Calculated properties

At the r2SCAN level, K3BAs2 (C2/c) shows a calculated band gap of 1.84 eV.
According to LDA, Cs2MoOBr5 (I4mm) has a calculated band gap of 0.40 eV.
At the HSE06 level, Al$_{2}$BAs$_{3}$ (Imm2) ((100) biaxial strain, ε = -0.5%) shows a calculated band gap of 1.44 eV.
According to HSE06, HgCd$_{5}$Se$_{6}$ (P3m1) has a calculated band gap of 1.05 eV.
Experimentally, LiF (rock salt, Fm-3m) has a band gap of 13.7 eV (mostly low-temperature values). At the rSCAN level, zinc-blende LiF (F-43m) shows a calculated band gap of 8.51 eV.
According to HSE06, Na2MgSnSe4 (I-4) (at 2 GPa) has a calculated band gap of 2.57 eV.
Measurements on unstrained HfO2 (amorphous) find a band gap of 5.7 eV (electron energy loss spectroscopy). At the BEEF-vdW level, ferroelectric orthorhombic HfO$_{2}$ (under +1.2% shear between [100] and [010]) shows a calculated band gap of 4.44 eV.
According to DSH, ordered Mg$_{0.6}$Zn$_{0.4}$O (C2/m) has a calculated band gap of 5.99 eV.
According to HSE06, Rh$_{4}$YCa (F$\bar{4}$3m) has a calculated band gap of 0.00 eV.
At the HISS level, brownmillerite In$_{2}$Sr$_{2}$O$_{5}$ (Ima2) (uniaxial strain ∥ [001]: +1%) shows a calculated band gap of 3.04 eV.
Measurements on unstrained Si3N4 (P31c) find an optical gap of 5.6 eV (powder, diffuse reflectance edge). According to PBEsol, α-Si$_{3}$N$_{4}$ ((11$\bar{2}$0) biaxial strain, ε = +3%) has a calculated band gap of 4.44 eV.
At the r2SCAN level, AlScSi (I4/mmm) (with the lattice vectors of ScAlGe) shows a calculated band gap of 0.00 eV.
According to M08-SO, CdZnIn4O8 (R3m) (+0.8% biaxial strain in the (0001) plane) has a calculated band gap of 4.75 eV.
At the HSE06 level, Pb3PtS7Te (R3m) (on the lattice of Sn3PtS7Te) shows a calculated band gap of 0.48 eV.
According to r2SCANh, GaAl$_{4}$NAs$_{4}$ (I$\bar{4}$) has a calculated band gap of 2.14 eV.
According to HSE06, CdCu$_{2}$SiSeTe$_{3}$ (Cm) has a calculated band gap of 1.27 eV.
According to HSE06@PBE, magnesite (MgCO$_{3}$) ((0001) biaxial strain, ε = +0.75%) has a calculated band gap of 7.21 eV.
At the HSE06 level, SiC$_{2}$N$_{4}$ (Pn$\bar{3}$m) shows a calculated band gap of 5.59 eV.
At the HSE06 level, ordered Cd$_{0.25}$Zn$_{0.75}$Se$_{0.75}$Te$_{0.25}$ (P3m1) (under uniaxial strain of +1.5% in the [11$\bar{2}$0] direction, other dimensions fixed) shows a calculated band gap of 0.69 eV.
At the optB88-vdW level, VNbGe4 (C2/m) shows a calculated band gap of 0.00 eV.
According to TM, Ru$_{4}$ZrSi$_{3}$ (P4/mmm) (with the lattice vectors of ZrRu$_{4}$Al$_{3}$) has a calculated band gap of 0.00 eV.
According to HSE06, ZnPd$_{5}$Hf (P4/mmm) has a calculated band gap of 0.00 eV.
According to PBEsol, Cs2PtF6 (Fm-3m) has a calculated band gap of 2.80 eV.
According to PBEsol, ordered In$_{1.75}$Al$_{0.25}$NP (P3m1) has a calculated band gap of 0.00 eV.
At the LDA level, ZnZrSi (P$\bar{6}$m2) shows a calculated band gap of 0.00 eV.
When Zn2PN3 (Cmc21) is measured, the band gap is 3.8 eV (powder, 295 K, diffuse reflectance). According to DD-RSH-CAM, Zn$_{2}$PN$_{3}$ (Cmc2$_{1}$) has a calculated band gap of 4.92 eV.
According to rev-vdW-DF2, CB$_{4}$Cl$_{6}$O (R3m) (at 4.5 gigapascals) has a calculated band gap of 3.81 eV.
At the HSE06 level, Mo2RuNi (Cmmm) shows a calculated band gap of 0.00 eV.
When unstrained BaSi2 (Pnma) is measured, the band gap is 1.24 eV (diffuse reflectance). According to PBEsol, BaSi$_{2}$ (P6/mmm) (uniaxial strain ∥ [11$\bar{2}$0]: -1%) has a calculated band gap of 0.00 eV.
As measured, HgO (montroydite, Pnma) has a band gap of 1.9 eV. At the TASK level, HgO (P3221) shows a calculated band gap of 1.71 eV.
At the r2SCAN level, Al$_{3}$Ti$_{6}$C$_{2}$N (Cm) ((010) biaxial strain, ε = -2.4%) shows a calculated band gap of 0.00 eV.
In the lab, GaAgSe2 (I-42d) shows a band gap of 1.83 eV. According to rSCAN, GaAgSe$_{2}$ (C2) has a calculated band gap of 0.31 eV.